Computed values

aluminium nitride, neutral point defect V$_{N}$ in a sheet, supercell of 32 atoms, under aluminum-rich conditions by DFT (r2SCAN) (remark: doubtful: it includes the strain energy of another functional's geometry) => E$_{form}$ 3.35 eV
IrCo$_3$Si$_4$ (R3), point defect Ge$_{Si}$ (next to 6 Co, 1 Ir and 6 Si), x_Ge = 6.25% by DFT (PBE) => calculated energy gap between occupied and unoccupied states 0.000 eV
caesium iodide, film, in (001) orientation,, ~12 Å thick by DFT (r2SCAN) => ionization energy 5.67 eV
delta-tungsten mononitride (P$\bar{6}$m2) by DFT (r2SCAN) => E$_{form}$ -0.16 eV per atom; vs expt.: formation enthalpy -24.5 kJ/mol (δ, WC-type, 298 K)
titanium orthosilicate (Pmc2$_1$) by rigid-ion Morse (force field) (remark: without LO-TO splitting) => highest phonon wavenumber at q = 0 (without LO–TO splitting) 1064 cm⁻¹
AlGaSb2 (P-4m2) by PET-OMat-S (machine-learned potential) => arithmetic mean of the Voigt and Reuss shear moduli 29.60 GPa, E$_{Hill}$ 73.68 GPa, E$_{mix}$ (ref. GaSb and AlSb, both F$\bar{4}$3m) 1.872 meV per atom, Voigt-Reuss-Hill Poisson ratio ν$_{VRH}$ 0.245, polycrystalline longitudinal sound velocity 4.323 km/s, v$_t$ (polycrystal) 2.513 km/s
TiCoSi(100) (Pnma), d$_{slab}$ = 9.2 Å by DFT (PBE) => electronic density of states near the Fermi level (within about 0.2 eV) 0.847 states/eV per atom
HfZrO4 (P21/m) by DFT-LDA => calculated E$_{gap}$ 4.12 eV
SrCuP (P6$_3$/mmc), point defect Mn$_{Cu}$, substitution level 1/8 by DFT (PBEsol) => cell parameter a 4.059 Å, c-axis length 8.548 Å, average nearest-neighbor distance at the 3-coordinate dopant site 2.361 Å, per-atom volume change ΔV/V$_0$ 0.922 %
BiSbS$_3$ (C2/m), 2D slab, layer number N = 1 by PBEsol+D3 => electron affinity (EA) 5.20 eV
titanium(IV) oxide(001) (Pnma), d$_{slab}$ = 4.5 Å by SCAN => electron affinity (EA) 4.16 eV; vs expt.: TiO2 (phase not stated): electron affinity 4.1 eV (from conduction band minimum versus vacuum)
1T-titanium(IV) selenide, 2D slab, number of layers: 2 by PBE+D3(BJ) => cleavage energy 0.59 J/m²
WMoSe$_3$Te (P3m1), point defect Nb$_{W}$, substitution level 1/4 by r2SCAN+rVV10 (remark: doubtful: it includes the strain energy of another functional's geometry) => energy of substitution -0.98 eV
Pb$_3$Cd$_2$Te$_5$(100) (C2/m), d$_{slab}$ = 6.4 Å by DFT (PBE) => ionization energy 4.65 eV
Ba$_2$TiNbO$_6$ (P4/mmm), neutral point defect H$_{i}$, vs. pure elements, 30 atoms/cell by optB88-vdW (remark: doubtful: it includes the strain energy of another functional's geometry) => E$_{form}$ 1.66 eV
Be$_6$P$_2$BiAs (Fmm2) by DFT (PBE) => electronic density of states near the Fermi level (within about 0.4 eV) 0.077 states/eV per atom, arithmetic mean of the Voigt and Reuss shear moduli 51.97 GPa, E$_{Hill}$ 127.8 GPa, highest Gamma-point phonon wavenumber of the calculated cell 555.2 cm⁻¹, Voigt-Reuss-Hill Poisson ratio ν$_{VRH}$ 0.229, polycrystalline longitudinal sound velocity 5.805 km/s
bismuth oxyselenide(101) (I4/mmm), d$_{slab}$ = 7.4 Å by r2SCAN+rVV10 => electron affinity (EA) 2.81 eV
Pb3Si2C3, neutral C vacancy (site 1 of 3) in a sheet, 32-atom cell by DFT (PBE) => thickness excluding van der Waals radii 12.11 Å, mean outward relaxation of the nearest neighbours around the defect -1.669 Å, largest displacement of a host atom 1.669 Å
willemite-II Si3N4 (I-43d) by DFT-LDA => calculated width of the largest electronic gap close to E$_F$ 3.920 eV, calculated energy gap between occupied and unoccupied states 3.920 eV; vs expt.: Si3N4 (amorphous): band gap 5.0 eV (stoichiometric)
Ga$_2$AlP$_3$ (Imm2) by DFT (PBE) => E$_{form}$ -0.50 eV per atom
Ta$_5$Ge$_3$ (Fmmm), neutral point defect V$_{Ge}$ (9-fold site), supercell of 32 atoms, under tantalum-rich conditions by WC (remark: doubtful: it includes the strain energy of another functional's geometry) => E$_{form}$ 1.18 eV
hafnium germanate(100) (Cmmm), d$_{slab}$ = 6.5 Å by DFT (PBE) => calculated E$_{gap}$ 1.81 eV
IrS2 (Pa-3) by PET-MAD-S 1.6 (machine-learned potential) => volume per atom 15.6 A^3/atom; vs expt.: IrS2 (Pnma): volume 16.54 Å³/atom (diffraction)
WSi$_3$C$_4$(11$\bar{2}$0) (P3m1), d$_{slab}$ = 7.8 Å by WC (remark: doubtful: it includes the strain energy of another functional's geometry) => surface energy γ 2.50 J/m²
Li$_2$TaSbO$_6$(11$\bar{2}$0) (R$\bar{3}$), d$_{slab}$ = 5.2 Å by HSE06@PBE => ionization energy 7.91 eV
ordered Hf$_{0.5}$Zr$_{0.5}$N (P4/mmm) by DFT (PBEsol) => electronic density of states near the Fermi level (within about 0.4 eV) 0.311 states/eV per atom, arithmetic mean of the Voigt and Reuss shear moduli 166.7 GPa, E$_{Hill}$ 416.7 GPa, E$_{mix}$ (ref. HfN and ZrN, both Fm$\bar{3}$m) 0.489 meV per atom, Voigt-Reuss-Hill Poisson ratio ν$_{VRH}$ 0.250, polycrystalline longitudinal sound velocity 6.847 km/s
ScAlN2 (R3m) by DFT (r2SCAN) => calculated width of the largest electronic gap close to E$_F$ 3.488 eV, calculated energy gap between occupied and unoccupied states 3.488 eV
Ta$_3$V$_3$B$_4$ (P2/m), point defect N$_{B}$ (site 1 of 2), x_N = 12.5% by DFT (PBEsol) => electronic density of states near the Fermi level (within about 0.4 eV) 0.334 states/eV per atom
ordered CdS$_{0.2}$Se$_{0.8}$ (Imm2) by DFT (PBE) => calculated E$_{gap}$ 0.55 eV
Zr$_3$S$_4$Se$_2$ (C2/m) by DFT-LDA => volume per atom 22.0 A^3/atom
BiSbTe$_3$ (R3m), 2D slab, number of layers: 3 by DFT-LDA => calculated E$_{gap}$ 0.33 eV
scandium sesquioxide(0001) (R$\bar{3}$c), d$_{slab}$ = 9.6 Å by DFT (r2SCAN) => mean nearest-neighbor separation 2.031 Å, slab thickness d between the centres of the outermost atoms 7.073 Å, minimum interatomic distance 1.950 Å